Computed values

r2SCAN+rVV10 predicts that SnPuOSe2 in P4/nmm, no. 129 has a heat of formation of -1.79 eV/atom.
DFT-r2SCAN predicts that GaRhY in Pnma, no. 62 has a heat of formation of -0.94 eV/atom.
r2SCAN+rVV10 gives NbHgS4 in P-1, no. 2 a heat of formation of -0.58 eV/atom.
DFT-r2SCAN gives Zn3PtCa3 in C2/m, no. 12 a heat of formation of -0.51 eV/atom.
r2SCAN+rVV10 gives a random solid solution of Mo(Se1−xTex)2 (x = 0.2575) in R3m, no. 160 a heat of formation of -0.63 eV/atom.
DFT-r2SCAN predicts that a random solid solution of Sr(BixSb1−x)2O6 (x = 0.75) in P-31m, no. 162 has a heat of formation of -1.64 eV/atom.
DFT-r2SCAN predicts that a random alloy of Nb2.25Ti0.75Se4 in P63/m has a heat of formation of -1.10 eV/atom.
DFT-r2SCAN predicts that FeB-type CuY in Pnma, no. 62 has a heat of formation of -0.24 eV/atom. Experimentally, CuY (Pm-3m) has a formation enthalpy of -39 kJ/mol, or -0.2 eV/atom.
DFT-r2SCAN predicts that a random solid solution of AgInxAl1−xO2 (x = 0.9) in R-3m, no. 166 has a heat of formation of -1.32 eV/atom.
DFT-r2SCAN gives a random solid solution of HfxTi1−xN (x = 0.5) in Fm-3m, no. 225 a heat of formation of -1.89 eV/atom.
r2SCAN+U predicts that Cs2NiN4O12 in P-1, no. 2 has a heat of formation of -0.90 eV/atom.
DFT-r2SCAN gives ZrHf7O16 in I-4m2, no. 119 a heat of formation of -3.75 eV/atom.
r2SCAN+rVV10 predicts that SrLaIr in P3m1 has a heat of formation of -0.39 eV/atom.
r2SCAN+rVV10 gives a random solid solution of PbxMg1−xSe (x = 0.622) in Fm-3m, no. 225 a heat of formation of -0.92 eV/atom.
r2SCAN+rVV10 gives a random solid solution of HgSe1−xTex (x = 0.262) in P3221, no. 154 a heat of formation of -0.22 eV/atom.
r2SCAN+rVV10 predicts that a random solid solution of NbS2.25Se0.75 in P21/m, no. 11 has a heat of formation of -0.92 eV/atom.
r2SCAN+rVV10 gives AuCuBa3 in C2/m, no. 12 a heat of formation of -0.29 eV/atom.
DFT-r2SCAN predicts that a random solid solution of Ca4Ir0.5Pt0.5O6 in R-3c, no. 167 has a heat of formation of -2.59 eV/atom.
DFT-r2SCAN gives a random solid solution of Ca3GeO0.75N0.25 in Pm-3m, no. 221 a heat of formation of -1.54 eV/atom.
r2SCAN+rVV10 predicts that a random solid solution of GexSn1−xS (x = 0.893) in Pnma, no. 62 has a heat of formation of -0.30 eV/atom.
DFT-r2SCAN predicts that rock-salt YAs in Fm-3m has a heat of formation of -1.82 eV/atom. When YAs (Fm-3m) is measured, the formation enthalpy is -77.4 kcal/mol, or -1.68 eV/atom (NaCl structure).
r2SCAN+rVV10 gives NiSe2 (nickel diselenide) in P-3m1, no. 164 a heat of formation of -0.34 eV/atom. Experiment gives NiSe2 (Pa-3) a formation enthalpy of -109 kJ/mol, or -0.376 eV per atom (give or take 0.044, at 298 K).
r2SCAN+rVV10 gives a random solid solution of GexCd1−xSe (x = 0.875) in Pnma, no. 62 (remark: The cell didn't keep the structure that is given, since its atoms moved up to 1.0 Å from their sites, the atoms of one kind of site moved 0.71 Å together and it was strained by 10%, so its values are those of a distorted form) a heat of formation of -0.24 eV/atom.
DFT-r2SCAN gives ReEuBa2O6 in Fm-3m, no. 225 a heat of formation of -2.76 eV/atom.
DFT-r2SCAN gives a random alloy of W0.75Cr0.25B in I41/amd a heat of formation of -0.38 eV/atom.
r2SCAN+rVV10 predicts that SO3 (sulfur(VI) oxide) in P21/c, no. 14 has a heat of formation of -1.16 eV/atom. When it is measured, the formation enthalpy is -454.5 kJ/mol (β, 298 K).
DFT-r2SCAN gives lammerite (copper(II) orthoarsenate) a heat of formation of -1.08 eV/atom. When Cu3(AsO4)2 (P21/c) is measured, the formation enthalpy is -1.2139 eV/atom (298 K).
r2SCAN+U gives Ni5Ba6O15 in R32, no. 155 a heat of formation of -1.98 eV/atom.
r2SCAN+rVV10 predicts that a random alloy of As2Te2.222Se0.778 in C2/m has a heat of formation of -0.03 eV/atom.
DFT-r2SCAN gives Pd6Pt3Sn in P21/m a heat of formation of -0.18 eV/atom.
DFT-r2SCAN gives BiMnAs2O8 in Imm2, no. 44 a heat of formation of -1.37 eV/atom.
DFT-r2SCAN predicts that a random solid solution of Ru1−xAgx (x = 0.25) in P63/mmc, no. 194 has a heat of formation of 0.37 eV/atom.